Computed values

rSCAN gives MnAlGe (space group I4mm, No. 107) a volume of 13 Å³/atom. Experiment gives MnAlGe (P4/nmm) a volume of 15.15 Å³/atom (diffraction).
r2SCAN gives Au₅CoCu₄Bi₂ (space group Cm, No. 8) (remark: not the ground state) a volume of 17 Å³/atom.
PBEsol gives Ge₆SiC (space group P3m1, No. 156) a volume of 20 Å³/atom.
r2SCAN+SOC gives TaWCu2Rh2 (space group Imm2) a volume of 14 Å³/atom.
PET-OMAD-S+D3(BJ) (machine-learned potential) gives SrTlO₆I (space group P312, No. 149) (-3% axial strain in the [11̄00] direction) a volume of 15 Å³/atom.
PBEsol predicts that ordered Sc₀.₄In₀.₄Ga₀.₂N (space group R3m, No. 160) (at p = 5 GPa) has a volume of 11 Å³/atom.
PBEsol gives SrMnGa₃ (space group Pm3̄m, No. 221) a volume of 20 Å³/atom.
PBEsol predicts that RbLaO2 (space group R-3m) has a volume of 19 Å³/atom. Experiment gives it a volume of 19.82 Å³/atom (diffraction).
LDA gives CH₄Sb₂Te (space group P2₁2₁2, No. 18) (at p = 0.5 GPa) a volume of 21 Å³/atom.
MS2 gives Rb₃SF (space group Pm3̄m, No. 221) a volume of 30 Å³/atom.
PBEsol predicts that Mg₂MoInO₆ (space group R3, No. 146) has a volume of 11 Å³/atom.
PET-OMat-S (machine-learned potential) gives CuV₄AlTe₈ (space group P4̄2m, No. 111) a volume of 31 Å³/atom.
PBEsol predicts that TiWNi2Si2 (space group P21/m) (at 7.5 GPa) has a volume of 12 Å³/atom.
PET-OMat-S (machine-learned potential) predicts that FeB (space group P6̄m2, No. 187) has a volume of 8 Å³/atom. In the lab, FeB (Pnma) shows a volume of 8.23 Å³/atom (300 K, diffraction).
PBEsol predicts that beta-cristobalite SiO₂ (space group Fd3̄m, No. 227) (+4.5% axial strain in the [111] direction) has a volume of 17 Å³/atom. In the lab, unstrained SiO2 (Fd-3m) shows a volume of 15.04 Å³/atom (diffraction).
PET-OMAD-S+D3(BJ) (machine-learned potential) gives C₈H₁₀ClN₃O (space group P1̄, No. 2) (at p = 0.5 GPa) (remark: doubtful: it relaxed to a cell whose proportions differ from the given one's by over 8%) a volume of 9 Å³/atom. Measurements on C8H10ClN3O (P-1) at ambient pressure find a volume of 10.06 Å³/atom (150 K, diffraction).
rVV10 predicts that C₅H₁₆N₂O₁₀P₂ (space group P1̄, No. 2) (at p = 2 GPa) has a volume of 8 Å³/atom. Measurements on C5H16N2O10P2 (P-1) at ambient pressure find a volume of 8.76 Å³/atom (193 K, diffraction).
r2SCAN+rVV10 predicts that W₂TiS₆ (space group P6̄m2, No. 187) has a volume of 19 Å³/atom.
r2SCAN predicts that CuIn2Bi (space group R3m) (at 1.5 GPa) has a volume of 24 Å³/atom.
HISS+SOC predicts that Pb₃Cd₂S₅ (space group I4/mmm, No. 139) has a volume of 24 Å³/atom.
r2SCAN gives ZrNbSi₂Bi₂ (space group P4mm, No. 99) a volume of 21 Å³/atom.
HSE06 gives ordered Cs₂KSb₀.₅P₀.₅ (space group P6̄m2, No. 187) (+2% axial strain in the [0001] direction) a volume of 48 Å³/atom.
HSE06 gives Co2NiAl (space group P4/mmm) a volume of 12 Å³/atom.
mBEEF gives LaTlSeTe (space group P6̄m2, No. 187) (under biaxial strain of -1.6% in the (0001) plane) a volume of 35 Å³/atom.
PET-OMat-S (machine-learned potential) predicts that L12 TiIr₃ (at p = 8 GPa) has a volume of 14 Å³/atom. Experiment gives TiIr3 (Pm-3m) at ambient pressure a volume of 14.36 Å³/atom (diffraction).
SevenNet-l3i5 (machine-learned potential) gives Pd8SeS (space group P-4) (-0.8% uniaxial strain along [100]) a volume of 16 Å³/atom.
r2SCAN gives Ti3Te4 (space group R-3) a volume of 29 Å³/atom.
PET-MAD-S 1.6 (machine-learned potential) predicts that orthorhombic AgCNS (space group Pnnm, No. 58) (-2% axial strain in the [001] direction) has a volume of 20 Å³/atom. In the lab, unstrained AgCNS (Pnnm) shows a volume of 20.16 Å³/atom (diffraction).
HSE06 gives chalcopyrite AgGaTe₂ (-0.5% axial strain in the [110] direction) a volume of 31 Å³/atom. Measurements on unstrained AgGaTe2 (I-42d) find a volume of 29.51 Å³/atom (diffraction).
rVV10 predicts that MnS₂ (space group R3̄m, No. 166) has a volume of 20 Å³/atom. Experimentally, MnS2 (Pa-3) has a volume of 18.76 Å³/atom (diffraction).
r2SCAN+rVV10 gives PbSe (space group I4/mmm, No. 139) a volume of 31 Å³/atom. Experimentally, PbSe (Fm-3m) has a volume of 28.45 Å³/atom (120 K, diffraction).
r2SCAN+D3(BJ) predicts that C₁₈H₁₂N₄ (space group P1̄, No. 2) has a volume of 11 Å³/atom. Experiment gives C18H12N4 (P-1) a volume of 11.19 Å³/atom (295 K, diffraction).